Calculated properties

KPb2PCl2 in No. 187, 2 GPa
functional: PBE+D3(BJ)
remark: without LO-TO splitting
highest-frequency Γ mode without LO–TO splitting: 256 cm^-1

dinickel silicide in No. 225
functional: SevenNet-l3i5 (machine-learned potential)
remark: without LO-TO splitting
highest-frequency Γ mode without LO–TO splitting: 335 cm^-1

RbTi2CP in No. 99
functional: PET-OMAD-S (machine-learned potential)
remark: without LO-TO splitting
highest-frequency Γ mode without LO–TO splitting: 564 cm^-1

diamond cubic elemental tin, -1.6% uniaxial strain parallel to [001]
functional: PET-OMAD-S (machine-learned potential)
remark: without LO-TO splitting
highest-frequency Γ mode without LO–TO splitting: 186 cm^-1
expt.: Sn (diamond cubic (alpha-Sn), Fd-3m): highest zone-centre phonon = 198 cm⁻¹ (film, 300 K, Raman spectroscopy)

rock-salt hafnium mononitride
functional: PBE
remark: without LO-TO splitting
highest-frequency Γ mode without LO–TO splitting: 490 cm^-1

TlInNP in No. 160
functional: PET-MAD-S 1.6 (machine-learned potential)
remark: without LO-TO splitting
highest-frequency Γ mode without LO–TO splitting: 444 cm^-1

In3GaNAs3 in No. 6
functional: PBE
remark: without LO-TO splitting
highest-frequency Γ mode without LO–TO splitting: 458 cm^-1

TiW2 in No. 69
functional: PBEsol
remark: without LO-TO splitting
highest-frequency Γ mode without LO–TO splitting: 253 cm^-1

ScBi3O6 in No. 164
functional: MACE-MPA-0 (machine-learned potential)
remark: without LO-TO splitting
highest-frequency Γ mode without LO–TO splitting: 561 cm^-1

ZnGeCl6 in No. 148, fixed ZnSnCl6 cell
functional: PBE
remark: without LO-TO splitting
highest-frequency Γ mode without LO–TO splitting: 274 cm^-1

K3BrI2 in No. 123
functional: LDA
remark: without LO-TO splitting
highest-frequency Γ mode without LO–TO splitting: 148 cm^-1

In2AlAs3 in I-4m2
functional: PBEsol
remark: without LO-TO splitting
highest-frequency Γ mode without LO–TO splitting: 342 cm^-1

YLuO3 in No. 156, (0001) plane strained biaxially by -3%
functional: PBE
remark: without LO-TO splitting
highest-frequency Γ mode without LO–TO splitting: 539 cm^-1

magnesium metavanadate in No. 12
functional: PBEsol
remark: without LO-TO splitting
highest-frequency Γ mode without LO–TO splitting: 1009 cm^-1
expt.: highest zone-centre phonon = 925 cm⁻¹ (powder, Raman)

hexagonal trilithium phosphide, (11-20) plane strained biaxially by -0.5%
functional: PBEsol
remark: without LO-TO splitting
highest-frequency Γ mode without LO–TO splitting: 496 cm^-1

MgZnSi2O6 in R3
functional: SevenNet-0 (machine-learned potential)
remark: without LO-TO splitting
highest-frequency Γ mode without LO–TO splitting: 771 cm^-1